DFT results

C15 YFe2 (Fd-3m) was studied in MS2, where its V/N equals 15.8 A^3/atom. Within PET-OMATPES (a learned potential that was trained on r2SCAN), at its own relaxed structure and not DFT's, orthorhombic Sb2Se3 (Pnma) is found to have a V/N of 29.0 A^3/atom. When Sb2Se3 (Pnma) is measured, the volume is 27.09 Å³/atom (diffraction). Within optB86b-vdW, CdSb (cadmium monoantimonide) (Pbca) is found to have a V/N of 29.2 A^3/atom. In experiments on it, the volume is 28.46 Å³/atom (diffraction). B1 holmium(III) nitride was studied in r2SCANh, where its V/N equals 14.2 A^3/atom. When it is measured, the volume is 14.44 Å³/atom (diffraction). YB6 (Pm-3m) was studied in r2SCAN meta-GGA, where its V/N equals 9.8 A^3/atom. AgI (silver monoiodide) (F-43m) was studied in B3LYP, where its V/N equals 38.8 A^3/atom. As measured, AgI (F-43m) has a volume of 34.31 Å³/atom (diffraction). Pr3Ga3Ge2O10S3 (P-62c) was studied in r2SCAN+rVV10, where its V/N equals 15.4 A^3/atom. Within r2SCAN+D3, vysotskite (PdS) (P42/m) is found to have a V/N of 17.1 A^3/atom. Experimentally, it has a volume of 17.07 Å³/atom (diffraction). orthorhombic disilver chromate was studied in PBE+U, where its V/N equals 14.6 A^3/atom. When it is measured, the volume is 13.99 Å³/atom (diffraction). PtS (P42/mmc) was studied in PET-OMATPES (a learned potential that was trained on r2SCAN), at its own relaxed structure and not DFT's, where its V/N equals 18.7 A^3/atom. In experiments on it, the volume is 18.36 Å³/atom (diffraction). phenacite-type lithium orthomolybdate was studied in BEEF-vdW, where its V/N equals 14.2 A^3/atom. In experiments on it, the volume is 13.49 Å³/atom (150 K, diffraction). Cs3Sb2Br9 (P-3m1) was studied in r2SCAN-L, where its V/N equals 38.1 A^3/atom. In the lab, it shows a volume of 37.80 Å³/atom (diffraction).